monoclinic NbTiS$_2$Se$_2$ in C2/m, #12 / LDA / V/N: 18.6 Å³ per atom
orthorhombic MgGe$_2$SnSe$_4$ in Cmmm, #65 / r²SCAN / V/N: 23.2 Å³ per atom
tetragonal Cd$_4$ZrSc$_3$Bi$_4$ in I-42m, #121 / BEEF-vdW / V/N: 27.3 Å³ per atom
orthorhombic ordered Ba$_{0.5}$Sr$_{0.5}$LaCuS$_3$ in Amm2, #38 / r²SCAN / V/N: 24.5 Å³ per atom
monoclinic SnTeO$_5$ in C2/c, #15 / r²SCAN+rVV10 / V/N: 15.1 Å³ per atom
trigonal antimony triselenide in P-3m1, #164 / HSE06+D3 / V/N: 27.7 Å³ per atom [experiment: Sb2Se3 (Pnma): volume 26.92 Å³/atom (diffraction)]
monoclinic ordered VSe$_{0.75}$S$_{0.25}$ in Pm, #6 / PET-OMat-S (machine-learned potential) / V/N: 15.5 Å³ per atom
monoclinic Y$_2$HfAs$_3$ in C2/m, #12 / r²SCAN / V/N: 22.7 Å³ per atom
tetragonal TiNi$_2$Ga in P4/mmm, #123 / r²SCAN / V/N: 12.7 Å³ per atom [experiment: TiNi2Ga (Fm-3m): volume 12.71 Å³/atom (diffraction)]
monoclinic ordered K$_{0.4}$Li$_{0.6}$Br in C2/m, #12 / r²SCAN / V/N: 27.2 Å³ per atom
tetragonal Ta$_3$Mo in I4/mmm, #139 / PBEsol / V/N: 17.0 Å³ per atom
La2YGa3N6 in C2 / PET-OMAD-S (machine-learned potential) / V/N: 14.5 Å³ per atom
cubic ordered Hf$_{0.5}$Zr$_{0.5}$W$_2$ in F-43m, #216 / HSE06 / V/N: 18.3 Å³ per atom
tetragonal Ta$_5$Nb$_4$Pd in P4/mmm, #123 / r²SCAN / V/N: 17.7 Å³ per atom
La4RuCuAu2 in Pmm2 / PBEsol / V/N: 25.0 Å³ per atom
monoclinic ZrPtSe$_3$Te in Cm, #8 / r²SCAN+D3(BJ) / V/N: 24.8 Å³ per atom
monoclinic Ag$_2$Cu$_3$AuI$_8$ in C2, #5 / r²SCAN / V/N: 33.3 Å³ per atom
cubic ordered Na$_{0.75}$Li$_{0.25}$CaTlSn in P-43m, #215 / HSE06 / V/N: 27.6 Å³ per atom
monoclinic Rb$_2$P$_2$MnS$_6$ in P2$_1$/c, #14 / PBEsol / V/N: 25.1 Å³ per atom [experiment: volume 25.81 Å³/atom (293 K, diffraction)]
MgTeMoO6 in P21212 / rev-vdW-DF2 / V/N: 13.2 Å³ per atom [experiment: volume 13.12 Å³/atom (296 K, diffraction)]
Sr3Al2As4 in C2/m / r²SCAN / V/N: 27.3 Å³ per atom
orthorhombic barium vanadium sulfide / PBEsol / V/N: 20.8 Å³ per atom [experiment: volume 21.73 Å³/atom (diffraction)]
tetragonal HfNbAg in P4/nmm, #129 / MACE-MPA-0 (machine-learned potential) / V/N: 19.1 Å³ per atom
hexagonal Sr$_3$CoC$_3$N$_3$ in P6$_3$/m, #176 / PET-OMat-S (machine-learned potential) / V/N: 18.2 Å³ per atom